DFT results

Experimentally, BAs (F-43m) has a volume of 13.63 Å³/atom (diffraction). r2SCAN gives cubic BAs (F-43m, No. 216) a V/N of 13.7 Å³/atom.
r2SCAN predicts that LuPtP (P-6m2, No. 187) has a V/N of 18.2 Å³/atom.
r2SCAN+rVV10 gives CuAlSnTe4 (I-4) a net spin moment of 0.00 μ_B/atom.
r2SCAN+rVV10 predicts that BiGaO₃ (R-3, No. 148) has a net spin moment of 0.00 μ_B/atom.
r2SCAN gives Mg₂Au (Pnma, No. 62) an E_f of -0.52 eV/atom.
VASP (PBEsol with hybrid band edges) gives a crystal of ZnO with lithium doping of 10^18 per cm³, thermally annealed at 600 °C following 800 °C growth at anion share 0.8 under hydrogen at 10^0 bar (remark: hydrogen from H2 or its compound with the anion, whichever gives it the lower chemical potential) an E_A − E_V of 0.400 eV.
r2SCAN+D4 gives Hf2N2ICl (P-3m1) a V/N of 19.0 Å³/atom.
Experimentally, BiSCl (Pnma) has a volume of 25.33 Å³/atom (diffraction). r2SCAN+rVV10 predicts that demicheleite-(Cl) (BiSCl) (Pnma) has a V/N of 26.4 Å³/atom.
r2SCAN+rVV10 predicts that KScAsF (P4/mmm) has an E_f of -1.93 eV/atom.
r2SCAN gives BaBr₂·2H₂O (I4mm, No. 107) a r2SCAN high-frequency relative permittivity of 2.78.
r2SCAN+rVV10 gives a Th₂BiSb₃(111) slab (P-4m2, No. 115) a work function Φ of 4.09 eV.
r2SCAN-D4 gives SiO₂-LAU (0 S bridges) a bulk modulus B (isotropic strain) of 38.6 GPa and a BE of H₂O of 33.7 kJ mol⁻¹.